PBEsol predicts that YAg2GaSi (space group Cmcm) has a density of states N(E) averaged over approximately EF ± 0.4 eV of 0.338 states/eV per atom and a frequency of the highest optical mode at Γ in the computed cell of 387.0 1/cm.
HSE06 gives La4O (space group Pm-3m) a density of states N(E) averaged over approximately EF ± 0.4 eV of 0.927 states/eV per atom.
r2SCAN predicts that CoGa2 (space group P4/mmm) has a density of states N(E) averaged over approximately EF ± 0.4 eV of 0.486 states/eV per atom, a Drude plasma energy ħω_p averaged over directions of 5.904 eV, a free-carrier plasma energy in the ab plane of 6.392 eV, an intraband plasma energy for polarisation parallel to the c axis of 4.780 eV, a ρ0λ averaged over transport directions of 9.465 10⁻¹⁶ Ω m² and a (ρλ)_ab of 7.837 10⁻¹⁶ Ω m².
r2SCAN predicts that Fe2Pd4CuPt (space group Cmmm) has a density of states N(E) averaged over approximately EF ± 0.4 eV of 0.592 states/eV per atom, a spin polarisation near the Fermi level of -38.50 %, a frequency of the highest optical mode at Γ in the computed cell of 238.2 1/cm, a max. atomic spin moment ms of 3.543 μ_B and a ΔE_mix vs. I4/mmm FePd2Cu and I4/mmm FePd2Pt of 9.159 meV/atom.
HSE06 gives ZrNbWAl9 (space group Fmm2) a density of states N(E) averaged over approximately EF ± 0.4 eV of 0.139 states/eV per atom.
r2SCAN+rVV10 predicts that AlB2-type MnB2 (space group P6/mmm) (strained +3.38% in shear between [0001] and [11-20]) has a density of states N(E) averaged over approximately EF ± 0.4 eV of 0.144 states/eV per atom and a max. atomic spin moment ms of 3.029 μ_B. In experiments on unstrained MnB2 (P6/mmm), the ordered moment is 2.6 μB (powder, for Mn, neutron diffraction).
PBEsol predicts that Si5GeP8 (space group R-3m) has a density of states N(E) averaged over approximately EF ± 0.4 eV of 0.376 states/eV per atom, a frequency of the highest optical mode at Γ in the computed cell of 438.9 1/cm and a ΔE_mix vs. Fd-3m Ge3P4 and Fd-3m Si3P4 of 11.18 meV/atom.
TPSS gives BaCaNiSbO6 (space group F-43m) a density of states N(E) averaged over approximately EF ± 0.4 eV of 0.183 states/eV per atom.
HSE06 predicts that Sc3HfZr2P6 (space group C2/m) has a density of states N(E) averaged over approximately EF ± 0.4 eV of 0.302 states/eV per atom.
PBEsol gives LaSc2In3 (space group P4/mmm) a density of states N(E) averaged over approximately EF ± 0.4 eV of 0.762 states/eV per atom.
N12 predicts that Sr2CdAgIn2 (space group Cm) has a density of states N(E) averaged over approximately EF ± 0.4 eV of 0.492 states/eV per atom and a ΔE_mix vs. Imm2 SrAgIn and Imm2 SrCdIn of -3.212 meV/atom.
LDA predicts that CuPb2As3 (space group Cc) (+3% biaxial strain in the (010) plane, other dimensions held) has a density of states N(E) averaged over approximately EF ± 0.4 eV of 0.305 states/eV per atom, an E_strained − E_unstrained of 18.69 meV/atom and a half-trace of the in-plane stress tensor (compression negative) of 3.418 GPa.
rSCAN predicts that Y2CuAgC (space group P4/mmm) has a density of states N(E) averaged over approximately EF ± 0.4 eV of 0.638 states/eV per atom.
HISS gives Au3Co2NiO6 (space group C2/m) (remark: not the ground state) a density of states N(E) averaged over approximately EF ± 0.4 eV of 0.049 states/eV per atom, a spin polarisation near the Fermi level of 61.82 % and a max. atomic spin moment ms of 1.735 μ_B.
LDA predicts that Ni3Ag (space group C2/m) has a density of states N(E) averaged over approximately EF ± 0.4 eV of 1.398 states/eV per atom, a spin polarisation near the Fermi level of -60.49 % and a max. atomic spin moment ms of 0.651 μ_B.
LDA gives CuTi2Sb3 (space group P-4m2) a density of states N(E) averaged over approximately EF ± 0.4 eV of 0.750 states/eV per atom.
HSE06 predicts that Y3GaN (space group Pm-3m) has a density of states N(E) averaged over approximately EF ± 0.4 eV of 0.336 states/eV per atom.
PBEsol predicts that Mo2WB6 (space group R-3m) has a density of states N(E) averaged over approximately EF ± 0.4 eV of 0.399 states/eV per atom, a G_Hill of 148.1 GPa, a VRH-averaged elastic modulus E of 384.0 GPa, a Poisson's ratio νH in the Hill approximation of 0.296, a polycrystalline longitudinal sound velocity of 7.389 km s⁻¹ and a S-wave velocity of the polycrystalline material of 3.974 km s⁻¹.
HSE12 gives YScGe2 (space group Pm) a density of states N(E) averaged over approximately EF ± 0.4 eV of 0.368 states/eV per atom, a frequency of the highest optical mode at Γ in the computed cell of 242.8 1/cm and a ΔE_mix vs. Cmcm ScGe and Cmcm YGe of 31.36 meV/atom.
PBEsol predicts that YAg3P (space group P4mm) has a density of states N(E) averaged over approximately EF ± 0.4 eV of 0.365 states/eV per atom and a frequency of the highest optical mode at Γ in the computed cell of 302.6 1/cm.
r2SCAN+rVV10 predicts that Sc6CoNi3Zn2 (space group I4mm) (+1.6% equibiaxial strain in (001)) has a density of states N(E) averaged over approximately EF ± 0.4 eV of 0.638 states/eV per atom, an E_strained − E_unstrained of 5.033 meV/atom and a half-trace of the in-plane stress tensor (compression negative) of 3.042 GPa.
LDA+SOC predicts that NbS2 (space group C2/m) has a density of states N(E) averaged over approximately EF ± 0.4 eV of 0.533 states/eV per atom.
r2SCAN predicts that Ni3Sn (space group I4/mmm) has a density of states N(E) averaged over approximately EF ± 0.4 eV of 0.887 states/eV per atom.
r2SCAN gives TaMo2AlB8 (space group P6/mmm) a density of states N(E) averaged over approximately EF ± 0.4 eV of 0.295 states/eV per atom.